| Formula | Space group | System | Functional | Remark | Result | lab value |
|---|---|---|---|---|---|---|
| Ca2PtSe | P4/mmm, No. 123 | on the lattice of Ba2PtSe | r²SCAN | - | calculated minimum direct energy gap 1.126 eV | - |
| SiGeN2O | P1 | +0.75% biaxial strain in the (001) plane | HSE | without LO-TO splitting | maximum zone-center phonon frequency (no LO-TO splitting) 971 cm⁻¹ | - |
| Zr4Si2CN | P-3m1, No. 164 | on the lattice of Ti4Si2CN | GGA-PBEsol | - | frequency of the lowest Γ-point optical mode (negative values denote imaginary frequencies) 118.7 cm⁻¹ | - |
| BaSrMgMoO6 | F-43m, No. 216 | - | MS0 | - | volume per atom 12.9 Å³ per atom | - |
| YGe3 | Cmcm | +2% uniaxial strain along [010] | v2-sregTM | - | density of states within about 0.2 eV of the Fermi energy 0.298 states/eV per atom | - |
| MgScPdZn | Imm2 | - | SevenNet-0 (machine-learned potential) | - | volume per atom 17.6 Å³ per atom | - |
| silver(II) fluoride (AgF2) | P21/c, No. 14 | +0.5% biaxial strain in the (001) plane | TASK | - | calculated band-gap energy 0.00 eV | unstrained AgF2 (alpha-AgF2, Pbca): band gap 2.2 eV (ceramic, spectroscopic ellipsometry) |
| calcium bromide (CaBr2) | Fm-3m, No. 225 | - | WC | - | calculated band-gap energy 3.79 eV | - |
| VRuCo2 | P4/mmm, No. 123 | - | rSCAN | - | volume per atom 11.6 Å³ per atom | - |
| YLaAl2Si2 | P-3m1 | - | WC | - | density of states within about 0.2 eV of the Fermi energy 0.254 states/eV per atom | - |
| AlIn2Se2P2 | C2/m, No. 12 | - | GGA-PBEsol | without LO-TO splitting | maximum zone-center phonon frequency (no LO-TO splitting) 320 cm⁻¹ | - |
| Ca2La4Mn2ON | I4/mmm, No. 139 | - | HSE | - | density of states within about 0.2 eV of the Fermi energy 0.644 states/eV per atom; degree of spin polarisation around EF -4.70 %; largest local magnetic moment (spin contribution) 5.029 μ_B | - |
| Ni2InSn | P63/mmc, No. 194 | - | HSEsol | - | volume per atom 15.4 Å³ per atom | - |
| InTe | Fm-3m | -3% uniaxial strain along [111] | HSE | - | volume per atom 29.9 Å³ per atom | unstrained InTe (Fm-3m): volume 29.22 Å³/atom (diffraction) |
| NaCdP | P63/mmc | - | HSE | - | calculated band-gap energy 0.98 eV | - |
| V4ZnInN2 | P-6m2, No. 187 | - | HSE | - | density of states within about 0.2 eV of the Fermi energy 0.515 states/eV per atom | - |